| Formula | Space group | Case | Theory | Remark | Result | expt. |
|---|---|---|---|---|---|---|
| Cd₂Cu₂PAs | P-6m2 | - | r²SCAN | - | density of states within about 0.2 eV of the Fermi level 0.266 states/eV per atom | - |
| ZrScTi2Ni8In4 | I4/mmm | - | PET-OMat-S (machine-learned potential) | without LO-TO splitting | top optical phonon 238 cm-1 | - |
| Ta-Nb-Rh compound Ta₃Nb₂Rh | P4/mmm | - | SevenNet-l3i5 (machine-learned potential) | - | energy of formation -0.2 eV/atom | - |
| LaLiCdAs2 | P3m1 | +0.75% biaxial strain in the (0001) plane | DFT-LDA | - | hole mass (harmonic mean over directions) 0.223 m_e | - |
| Cd₂Hg₂SSe₃ | P3m1 | - | PET-OMAD-S (machine-learned potential) | - | elastic constant C44 12.31 GPa; Poisson's ratio (Hill average) 0.377; longitudinal speed of sound in a polycrystal 3.246 km/s; transverse speed of sound in a polycrystal 1.445 km/s; elastic Debye temperature 160.6 K | - |
| TiRe₂S₄Se₂ | P3m1 | - | DFT-LDA | doubtful: it includes the strain energy of another functional's geometry | energy of formation -0.6 eV/atom | - |
| GeF₄ | C2/c | (010)-plane biaxial strain: +3%, cell clamped out of plane | HSE06+BSE | - | binding energy of the lowest direct exciton 3.992 eV; energy of the lowest bright exciton 5.143 eV; refractive index at 589 nm with excitons 1.421 | - |
| nickel silver copper germanide (NiAgCu₁₂Ge₂) | Imm2 | ε_biax = -3.6% in the (001) plane | r²SCAN | doubtful | energy relative to the unstrained cell 24.72 meV/atom | - |
| thallium manganese fluoride (TlMnF₃) | Pm-3m | ε_[001] = -2%, uniaxial | mBJ | doubtful | hole mass (harmonic mean over directions) 4.638 m_e | - |
| lithium titanium sulfide (Li₄TiS₄) | I-42m | - | DD-RSH-CAM | - | calculated smallest direct gap 4.935 eV | - |
| C17Fe5PdO16 | P-1 | - | BEEF-vdW | - | calculated band gap 1.6 eV | - |
| BaRhSO₆ | P312 | - | optPBE-vdW | - | energy of formation -1.5 eV/atom | - |
| strontium bismuth oxide (SrBiO₃) | P2₁/c | - | GGA-PBEsol | - | onset of strong absorption (10 per μm) 1.090 eV; reflectance at 589 nm 13.48 %; refractive index at 589 nm 2.113; extinction coefficient at 589 nm 0.281; refractive index at 193 nm 1.794; extinction coefficient at 193 nm 1.468 | - |
| calcium zirconium palladium oxide (Ca₂ZrPdO₆) | Fm-3m | - | DFT-LDA | - | energy of formation -2.6 eV/atom | - |
| Mg₂ZnSe₂Te | I-4m2 | - | GW (G₀W₀@r2SCAN) | - | calculated smallest direct gap 3.225 eV | - |
| Mn-Mo-Pt-Ni compound MnMoPtNi | Pmmm | - | GGA-PBEsol | doubtful | energy of formation -0.2 eV/atom | - |
| AgCu2Ga5 | Cm | - | SOGGA | - | density of states within about 0.2 eV of the Fermi level 0.296 states/eV per atom | - |
| potassium praseodymium sulfide (KPrS₂) | R-3m | - | GGA-PBEsol | - | density of states within about 0.2 eV of the Fermi level 1.592 states/eV per atom; mean Fermi velocity 0.462 10⁵ m/s; spin polarisation near the Fermi level 100 %; shear modulus (Hill average) 25.04 GPa; Young's modulus (Hill average) 62.43 GPa; elastic constant C11 83.02 GPa | - |
| cadmium zinc sulfide (CdZn₆S₇) | R3m | - | HSE | - | calculated band gap 2.8 eV | - |
| ζ′-Au₅Sn | - | ε_biax = -3% in the (11-20) plane | r²SCAN | - | volume 18 Å³/atom | unstrained Au5Sn (R32): volume = 17.88 Å³/atom (diffraction) |
| La6Bi3PSe2 | C2/m | - | MS-PBEl | - | density of states within about 0.4 eV of the Fermi level 0.370 states/eV per atom | - |
| cesium lutetium cadmium telluride (CsLuCdTe₃) | Cmcm | - | r²SCAN | doubtful | mean electron mass 0.42 m_e | - |
| Sr2RhCdN | P4/mmm | +1% uniaxial strain along [001] | GGA-PBEsol | - | volume 22 Å³/atom | - |
| MoTlOCl4 | C2 | - | HSE | - | largest spin moment on one atom 0.860 μB | - |